Calculated properties

GGA-PBE run on CaZn2N2 [P-3m1] finished: unit cell dimension a = 3.472 Å, c lattice constant = 6.043 Å; vs experimental value: a = 3.464, c = 6.01 Å (powder X-ray diffraction)
BLYP run on Bi12TiO20 [I23] finished: volume per atom = 17.9 Å3/atom; vs experimental value: volume 16.09 Å³/atom (293 K, diffraction)
MS2 run on cubic CsPbCl₃ finished: enthalpy of formation = -1.60 eV atom⁻¹
B3LYP run on cattierite (CoS₂) finished: calculated Eg (direct) = 1.67 eV
vdW-DF-cx run on Cs₂CuCl₄ [#62] (remark: in its own antiferromagnetic order) finished: magnetic moment = 0.00 μ_B/atom; vs experimental value: Cs2CuCl4 (I4/mmm): saturation moment per atom 0.1457 μB (along c, 2 K, magnetometry)
r2SCAN, harmonic run on Cu₂ZnSnSe₄ [#121] (remark: without LO-TO splitting) finished: highest Γ-point phonon frequency = 228 cm⁻¹; vs experimental value: Cu2ZnSnSe4 (I-4): highest zone-centre phonon 236 cm⁻¹ (powder, Raman)
r²SCAN run on Ag₂In₂GeSe₆ [#9] finished: volume per atom = 26.9 Å3/atom; vs experimental value: volume 25.76 Å³/atom (diffraction)
GGA-PBEsol run on CaGa₂O₄ [#33] finished: ε∞ = 3.59
BEEF-vdW run on AlBr₃ [#14] finished: calculated Eg (direct) = 4.07 eV
r2SCAN+rVV10 run on cubic Y₂O₃ finished: incompressibility = 152 GPa; vs experimental value: bulk modulus 147 GPa (C-type cubic bixbyite, powder, high-pressure XRD)
HISS run on rhombohedral BiI3 [R-3], on the r2SCAN+rVV10 structure finished: calculated bandgap = 3.31 eV; vs experimental value: band gap 1.7 eV (direct)
r2SCAN-L run on AsI₃ [#148] finished: calculated Eg (direct) = 2.36 eV
r²SCAN run on antifluorite Mg2Sn [Fm-3m] finished: E_coh = 2.49 eV atom⁻¹
r2SCAN+U run on perovskite RbMnF3 [Pm-3m] finished: unit cell dimension a = 4.244 Å; vs experimental value: a = 4.24 Å
r2SCAN+rVV10 run on spinel CdCr₂Se₄ finished: longitudinal velocity of sound = 4.46 km s⁻¹, shear wave velocity = 2.19 km s⁻¹, Debye temperature = 259 K; vs experimental value: Debye temperature 237 K (polycrystal, calorimetric, low-temperature heat capacity)
RPBE run on CuMnO₂ [#12] finished: effective isotropic shear modulus μ = 36.2 GPa, isotropic Young's modulus = 94.7 GPa, isotropic Poisson's ratio = 0.307, stiffness matrix element C11 = 66.0 GPa, stiffness matrix element C12 = 38.6 GPa, stiffness matrix element C13 = 45.9 GPa
r²SCAN run on Li [#229] finished: incompressibility = 13 GPa; vs experimental value: bulk modulus 12 GPa (298 K)
r²SCAN run on K₂FeGe₃Se₈ [#4] finished: volume per atom = 29.6 Å3/atom; vs experimental value: volume 28.22 Å³/atom (153 K, diffraction)
BLYP run on rocksalt SnTe [#225] finished: enthalpy of formation = -0.25 eV atom⁻¹; vs experimental value: formation enthalpy -61.2 kJ/mol (NaCl structure (B1), 298 K)
HSE run on Na₃WO₄Cl [#129], structure relaxed at the r²SCAN level finished: calculated Eg (direct) = 6.30 eV
vdW-DF3-opt2 run on Lu₅Sn₃ [#193] finished: volume per atom = 25.8 Å3/atom
r²SCAN run on CaFe₄Sb₁₂ [#204] finished: volume per atom = 22.9 Å3/atom
MS2 run on TmZn [Pm-3m] finished: enthalpy of formation = -0.34 eV atom⁻¹
DFT-LDA run on scheelite SrWO₄ finished: highest zone-center phonon frequency with LO-TO splitting = 927 cm⁻¹
DD-RSH-CAM with spin-orbit coupling run on defect chalcopyrite ZnGa₂S₄, structure relaxed at the r²SCAN level finished: calculated Eg (direct) = 4.12 eV
r2SCAN+rVV10 run on cubic Laves phase GdAl₂ finished: unit cell dimension a = 7.868 Å; vs experimental value: a = 7.9 Å (powder)
HSE run on Ni₂VGa [#225] finished: magnetic moment = 0.99 μ_B/atom
r2SCAN+D3 run on NbIr [#123] finished: incompressibility = 285 GPa; vs experimental value: bulk modulus 301 GPa (CuAu type)
r2SCAN+rVV10 run on Pb2V2O5(SeO3)2 [P-1] finished: enthalpy of formation = -1.74 eV atom⁻¹
r2SCAN0 run on KEuGeS₄ [#4] finished: magnetic moment = 0.86 μ_B/atom
MS2 run on bcc Fe finished: spin magnetic moment μS on the iron atom = 2.04 μ_B; vs experimental value: ordered moment 2.2 μB (bcc, for Fe, 0 K, neutron diffraction)
r²SCAN run on spinel CoCr₂O₄ [#227] finished: enthalpy of formation = -2.14 eV atom⁻¹; vs experimental value: formation enthalpy -1430 kJ/mol, or -2.12 eV/atom (298 K, thermochemical tables)